PBEsol gives a neutral S-on-Ta antisite (S_Ta) in a sheet of tantalum disulfide (TaS2) (36-atom simulation cell) a vacuum work function of 5.89 eV.

LDA predicts that a (110) slab of Pb2SeTe (P4mm) (t_film = 6.3 Å) (remark: doubtful: it includes the strain energy of another functional's geometry) has a surface energy γ of 0.22 J/m^2.

PBEsol predicts that a (001) slab of theta-alumina (t_film = 10.9 Å) has a surface energy γ of 1.66 J/m^2. In experiments on Al2O3 (phase not stated), the mean surface energy is 0.905 J/m² (face).

LDA predicts that the (110) surface of Heusler Ni2MnSn (Fm-3m) (6.3 Å film) has an average DOS within approximately ±0.2 eV of the Fermi level of 0.564 states/eV per atom, a spin polarization near E_F of -18.56 % and a largest atomic spin magnetic moment of 4.105 Bohr magnetons.

PBE gives a (110) slab of c-boron phosphide (t_film = 16.1 Å) an ionisation energy of 5.50 eV.

LDA gives a (11-20) slab of Hg2SeTe (P3m1) (t_film = 8.9 Å) a surface energy γ of 0.21 J/m^2.

WC gives a (110) slab of CoFe (Cmme) (t_film = 9.1 Å) a vacuum work function of 4.09 eV.

LDA predicts that the (010) surface of Ge5STe4 (Cm) (6.1 Å film) has a mean nearest-neighbour (NN) spacing of 2.577 Å, a film thickness (nucleus to nucleus) of 4.088 Å and a closest atom–atom distance of 2.217 Å.

r2SCAN gives MoRuSi (F-43m) an average volume per atom of 16.1 Å^3/atom.

LDA gives a (11-20) slab of lanthanum yttrium oxide (LaYO3) (P-3m1) (t_film = 3.8 Å) a surface energy γ of 1.19 J/m^2.

PBE predicts that a (010) slab of TaNbAsP (Pc) (t_film = 4.8 Å) has a vacuum work function of 4.65 eV.

HSE06@PBE gives cadmium metasilicate (CdSiO3) (Cm) a computed energy gap of 2.46 eV. Measurements on CdSiO3 (P21/c) find a band gap of 5.1 eV (powder, 10 K, synchrotron UV-VUV luminescence excitation edge).

LDA gives a neutral missing Te atom (v_Te) in Ge2STe (Pm) (32-atom cell, μ_i = μ_i(pure element)) (remark: doubtful) a formation energy E_f of 1.66 eV.

PBEsol gives Mg substituting for Fe in Fe2TeSO8F2 (C2) (1 in 4) a total spin moment per cell of 4 Bohr magnetons and a largest atomic spin magnetic moment of 3.695 Bohr magnetons.

PBEsol+D3 gives Hg replacing Ga (Hg_Ga) (site 3 of 3) in Ga3AlN3P (P3m1) (substituted fraction x = 1/12) (remark: doubtful: it includes the strain energy of another functional's geometry) a ΔE_sub of 2.06 eV.

r2SCAN+D3(BJ) predicts that a (11-20) slab of MgCd4Se5 (R3m) (t_film = 6.5 Å) has a conduction band minimum below the vacuum level of 3.95 eV.

PBEsol predicts that a (110) slab of PtNiGeSi (P4mm) (t_film = 4.7 Å) has a surface energy γ of 0.92 J/m^2.

PBE predicts that a neutral missing Sn atom (v_Sn) (site 2 of 3) in CuSnO2 (Pm) (24-atom cell, μ_i = μ_i(pure element)) (remark: doubtful: it includes the strain energy of another functional's geometry) has a formation energy E_f of 1.73 eV.

PBEsol predicts that a (110) slab of NiPdSi (F-43m) (t_film = 5.9 Å) has an average DOS within approximately ±0.2 eV of the Fermi level of 0.334 states/eV per atom.

PBE+D3(BJ) gives a neutral As-on-Ga antisite (As_Ga) (site 1 of 2) in Ga3AlAs4 (Amm2) (32-atom simulation cell) a computed HOMO-LUMO gap of 0.000 eV.

PET-MAD-S 1.6 (machine-learned potential) gives SnGe3Te4 (Pm-3m) a G_H of 30.66 GPa and an isotropic Young's modulus in the Voigt–Reuss–Hill (VRH) scheme of 74.73 GPa. In the lab, SnGe3Te4 (alloy, R3m) shows a shear modulus of 16.5 GPa (resonant ultrasound spectroscopy at room temperature) and a Young's modulus of 42.9 GPa (resonant ultrasound spectroscopy at room temperature).

PBE+D3(BJ) gives a neutral Ge vacancy in GeSi2 (C2/m) (under -3% of biaxial strain in the (001) plane ({311} on the underlying cubic axes), 36-atom cell) a computed HOMO-LUMO gap of 0.000 eV.

PBEsol predicts that a (0001) slab of Pt2Ni (P-3m1) (t_film = 12.9 Å) has a mean nearest-neighbour (NN) spacing of 2.575 Å, a film thickness (nucleus to nucleus) of 10.56 Å and a closest atom–atom distance of 2.573 Å.

PBE+D3 predicts that a (110) slab of rock salt rubidium bromide (Fm-3m) (t_film = 14.5 Å) has an ionisation energy of 5.47 eV.